tetragonal Nb₂Si in I4/mcm was studied in DFT (PBEsol), where its elastic constant C33 equals 297.0 GPa, its elastic constant C44 equals 121.9 GPa, its Poisson's ratio (Hill average) equals 0.283, its longitudinal speed of sound in a polycrystal equals 6.789 km/s, its transverse speed of sound in a polycrystal equals 3.738 km/s and its elastic Debye temperature equals 492.6 K.
monoclinic SrCsSb₂As₂ in Pm was studied in DFT (PBEsol), where its density of states within about 0.2 eV of the Fermi level equals 0.334 states/eV per atom, its shear modulus (Hill average) equals 10.87 GPa, its Young's modulus (Hill average) equals 28.72 GPa, its Poisson's ratio (Hill average) equals 0.321, its longitudinal speed of sound in a polycrystal equals 2.784 km/s and its transverse speed of sound in a polycrystal equals 1.430 km/s.
Within DFT (PBEsol), tetragonal Zn₂CdMg₂Te₅ in I4̄m2 is found to have an electron effective mass of 0.11 electron masses.
SrAg5 in P6/mmm (on the lattice of SrMg5) was studied in vdW-DF2 (remark: without LO-TO splitting), where its highest zone-center phonon equals 109 cm⁻¹.
CaAgAs in I4/mmm (on the lattice of CaLiAs) was studied in DFT (PBEsol), where its density of states within about 0.2 eV of the Fermi level equals 0.462 states/eV per atom.
tetragonal Cu₂AgAsTe₄ in I4̄2m was studied in hybrid DFT (HSE06), where its elastic constant C44 equals 28.38 GPa, its Poisson's ratio (Hill average) equals 0.316, its longitudinal speed of sound in a polycrystal equals 3.552 km/s, its transverse speed of sound in a polycrystal equals 1.841 km/s and its elastic Debye temperature equals 201.6 K.
Within DFT-LDA, 2H-WSe₂ is found to have a computed band gap of 1.0 eV. As measured, it has a band gap of 1.2 eV (n-type).
Within DFT (PBEsol), rhombohedral InPd₅ in R32 (remark: without LO-TO splitting) is found to have a highest zone-center phonon of 211 cm⁻¹.
monoclinic Ba₆SeSTe₄ in C2/m was studied in DFT (PBEsol), where its bulk modulus equals 35 GPa.
Within MS-B86bl, Cu5Ag in F-43m is found to have a volume of 13 Å³ per atom.
Within OFR2, monoclinic Ir₇NiTa₄ in C2/m (+2% biaxial strain in the (001) plane) is found to have a computed band gap of 0.0 eV.
monoclinic Ta₂O₅ in C2/m was studied in DFT (PBEsol) (remark: doubtful: a label or description may not fit the structure that was computed), where its volume equals 18 Å³ per atom. In experiments on Ta2O5 (Pmmm), the volume is 12.73 Å³/atom (diffraction).
triclinic IBr₃ in P1̄ (at 2 GPa) was studied in r2SCAN+D3(BJ), where its volume equals 31 Å³ per atom.
Within BEEF-vdW, 1T-HfS₂ in P3̄m1 (-4.5% uniaxial strain along [11-20]) is found to have an energy relative to the unstrained cell of 21.30 meV/atom and a uniaxial stress, positive in tension of -6.410 GPa.
trigonal Ca₂SrN₂ in P3̄m1 was studied in DFT (PBEsol), where its elastic constant C13 equals 52.61 GPa, its elastic constant C33 equals 74.98 GPa, its elastic constant C44 equals 49.59 GPa, its Poisson's ratio (Hill average) equals 0.308, its longitudinal speed of sound in a polycrystal equals 5.539 km/s and its transverse speed of sound in a polycrystal equals 2.919 km/s.
rhombohedral AlZn₃Ni₃ in R3̄m was studied in DFT (r2SCAN), where its volume equals 13 Å³ per atom.
Within hybrid DFT (HSE06), orthorhombic GaNi₂Cu₂Zr in Imm2 is found to have a computed band gap of 0.0 eV.
cubic AlCu in Pm3̄m was studied in BEEF-vdW (remark: without LO-TO splitting), where its highest zone-center phonon equals 241 cm⁻¹.
Within rev-vdW-DF2, tetragonal CuTa₂Hf in P4/mmm is found to have a density of states within about 0.4 eV of the Fermi level of 0.978 states/eV per atom.
tetragonal CuPt₂Co in P4/mmm was studied in DFT (r2SCAN), where its volume equals 13 Å³ per atom.
In2AlPSb2 in I-4m2 was studied in MACE-MPA-0 (machine-learned potential), where its volume equals 31 Å³ per atom.
Within DFT (r2SCAN), monoclinic InAsS in P2₁/m (+2.4% uniaxial strain along [100], other dimensions held) is found to have a lowest optical phonon at the zone centre (negative if imaginary) of 35.61 cm⁻¹.
hexagonal CuCNTe in P6₃mc was studied in PET-OMat-S (machine-learned potential), where its lowest optical phonon at the zone centre (negative if imaginary) equals 20.97 cm⁻¹, its mean lattice thermal conductivity at 300 K equals 4.083 W/(m K), its lattice thermal conductivity across the c axis at 300 K equals 3.405 W/(m K), its lattice thermal conductivity along the c axis at 300 K equals 5.438 W/(m K) and its mean lattice thermal conductivity at 300 K with a single isotope of each element equals 4.117 W/(m K).
Within HSE06+BSE, rhombohedral ZrZnF₆ in R3̄ is found to have a binding energy of the lowest direct exciton of 2.632 eV, an energy of the lowest bright exciton of 6.575 eV and a refractive index at 589 nm with excitons of 1.532.